Calculated properties

Crystal, Space group, Case, Method, Remark, Result, observed
LuAuGe, P63mc, "(11-20) surface, 8.7 Å film", GGA-PBE, -, VBM depth below vacuum 3.74 eV, -
Y2Ni2Ge, -, "(100) film, approximately 8 Å thick, indexed in the ordered unit cell, with Co on the outermost Ni sites", LDA, doubtful, N(E) within ~0.2 eV of EF 0.948 states/eV per atom, -
trigonal HfZr2CN2, P3m1, "S substitutional on N (next to 3 Hf and 3 Zr), x_S = 25%", r2SCAN+rVV10, -, N(E) within ~0.4 eV of EF 0.330 states/eV per atom, -
cubic CeB6, Pm-3m, -, GGA-PBEsol, -, formation enthalpy -0.50 eV atom⁻¹, formation enthalpy -351.6 kJ/mol (298 K)
monoclinic YScTaNbO8, P2, -, GGA-PBE, doubtful: it includes the strain energy of another functional's geometry, formation enthalpy -3.18 eV atom⁻¹, -
cubic Sc6MgCdC2, Fm-3m, "Sn substitutional on Mg, 1 in every 4 substituted", GGA-PBEsol, -, a 9.066 Å; average distance from the impurity site to the 12 nearest atoms 3.177 Å; ΔV/V (per-atom volumes) -0.795 %, -
orthorhombic GeSiO4, Cmmm, "(100) slab, 9.2 Å slab", GGA-PBE, -, computed energy gap 2.37 eV, -
trigonal AlInI6O18, P3, -, MS2, doubtful: it includes the strain energy of another functional's geometry, "energy of mixing ΔE_mix (reference states: AlI3O9 and InI3O9, both in space group P63) 0.677 meV per atom", -
rhombohedral CoAl, R-3m, "(11-20) slab, 8.1 Å slab", GGA-PBE, -, γ_surf 1.81 J/m2, -
MoO3-II, -, "F substitutional on O (site 2 of 3), 1 in every 24 substituted", r²SCAN, "doubtful: the moment doesn't fit the electron count, so bands are partly filled on this k-mesh", net spin magnetic moment per cell 0.556 Bohr magnetons; maximum site-projected spin moment 0.062 Bohr magnetons, -
GaAlB2N4, P3m1, -, GGA-PBE, -, electron effective mass m* 0.48 m_0, -
monoclinic Cu2GeSe3, Cc, "(010) slab, 17.6 Å slab", LDA, -, VBM depth below vacuum 4.89 eV, -
cubic Ta3Fe, Fm-3m, -, EAM (force field), -, G_Hill 44.69 GPa; VRH-averaged elastic modulus E 123.5 GPa; alloy formation energy referenced to the Im-3m phases of tantalum and iron -272.2 meV per atom; isotropic Poisson ratio (VRH) 0.381; longitudinal acoustic velocity (polycrystalline average) 3.846 km/s; transverse acoustic velocity vT in polycrystalline form 1.684 km/s, -
PbCdSeTe, R3m, -, PET-MAD-S 1.6 (machine-learned potential), -, elastic modulus C44 18.10 GPa; isotropic Poisson ratio (VRH) 0.333; longitudinal acoustic velocity (polycrystalline average) 3.059 km/s; transverse acoustic velocity vT in polycrystalline form 1.532 km/s; elastic-constant Debye temperature TD 167.1 K, -
HgTe, F-43m, "(110) surface, 4.6 Å film", PET-OMat-S (machine-learned potential), -, γ_surf 0.07 J/m2, -
orthorhombic La3NbO7, Cmcm, -, r²SCAN, -, V/N 14.9 Å³ per atom, volume 15.01 Å³/atom (diffraction)